First-principles data

Compound	Space group	System	Functional	Result	expt.
TiSnS4	P-3m1	+0.8% biaxial strain in the (0001) plane	GW (G₀W₀@PBE)	calculated bandgap 1.13 eV	-
AlGaSe2Te	R3m	on the lattice of SbGaSe2Te	LDA	density of states at the Fermi level 0.361 states/eV per atom	-
SrAl2ZrO6	R32	-	HSE06	calculated Eg (direct) 5.030 eV	-
Pb2ZrRuO6	R3m	-	SevenNet-0 (machine-learned potential)	ΔHf -1.70 eV per atom	-
In2GaAlN4	Pm	-2% uniaxial strain along [001]	PBEsol	V/N 13.0 Å^3/atom	-
PdNiGeSi	Pmm2	at 4.5 GPa	PBE	V/N 13.6 Å^3/atom	-
ZrTiSi4	Amm2	-	PET-OMAD-S (machine-learned potential)	V/N 15.1 Å^3/atom	-
Sc3BPb	Pm-3m	-	PET-OMAD-S (machine-learned potential)	vL (polycrystal) 5.372 km/s; polycrystalline transverse sound velocity 3.393 km/s; Debye temperature from elastic wave velocities 410.7 K	-
orthorhombic SrRuO3	-	+3% shear strain between [010] and [001]	PBE	calculated bandgap 0.00 eV	unstrained SrRuO3 (Pnma): band gap 0 eV (a metal, no gap)
Fe4Ni	C2/m	-	PBE	V/N 11.6 Å^3/atom	-
ilmenite NiTiO3	R-3	-2.4% uniaxial strain along [1-100]	PBE+U	net magnetic moment μ 0.40 μ_B/atom	unstrained NiTiO3 (R-3): saturation moment per atom 0.446 μB (in a saturating field, 1.5 K, pulsed-field magnetisation)
AgAl3	P4/mmm	-	PBEsol	mean density of states in a window of roughly ±0.2 eV centred on EF 0.308 states/eV per atom	-